Calculated properties

- LiBi3O3SICl [P2_1/m, no. 11]: HSE06 hybrid DFT theoretical band gap 1.60 eV
- Sr8Cu4(NO4)(AsO4)7 [Pm, no. 6]: DFT (PBEsol) shear modulus 19 GPa, Young's modulus 53 GPa
- Ba3SiO [R-3c, no. 167]: HSE06 hybrid DFT theoretical least direct gap 0.40 eV, theoretical band gap with spin-orbit coupling 0.39 eV; vs experimental value: Ba3SiO (orthorhombic inverse perovskite, Pnma): band gap = 0.62 eV (ceramic, 300 K, diffuse reflectance)
- Au7In8Se16I [Pmm2, no. 25]: HSEsol theoretical band gap 0.94 eV
- Ag3Co3MnO8 [P2/m, no. 10]: r2SCAN+U+rVV10 (remark: the magnetic order is undecided) largest atomic moment 2.62 μB, magnetisation 0.22 T, lead of parallel spins over the best other order 0.0 meV per magnetic atom
- KW2N3 [P-6m2, no. 187]: r2SCAN meta-GGA formation energy -0.55 eV/atom
- YMoS3 [P-31m, no. 162]: HSE06 hybrid DFT theoretical least direct gap 2.16 eV, theoretical band gap with spin-orbit coupling 2.15 eV
- KTlGa2S4 [C2/c]: r2SCAN+rVV10 density 4.33 g/cm³, energy above competing phases -3 meV/atom, cohesive energy 3.72 eV/atom
- CaAg2GeSe4 [I-42m, no. 121]: HSE06 hybrid DFT theoretical band gap 1.72 eV
- Ag2HgGeTe2S2 [C2]: G0W0@r2SCAN (with r2SCAN's spin-orbit coupling added) theoretical least direct gap by G0W0 with spin-orbit coupling 0.74 eV, theoretical excess of the least direct gap over the band gap by G0W0 with spin-orbit coupling 0.00 eV
- Sc2GaTe [P63/mmc]: r2SCAN meta-GGA formation energy -0.93 eV/atom
- L21 MnCo2As, elements: metals: r2SCAN meta-GGA energy of the cheapest swap of two unlike atoms 1.01 eV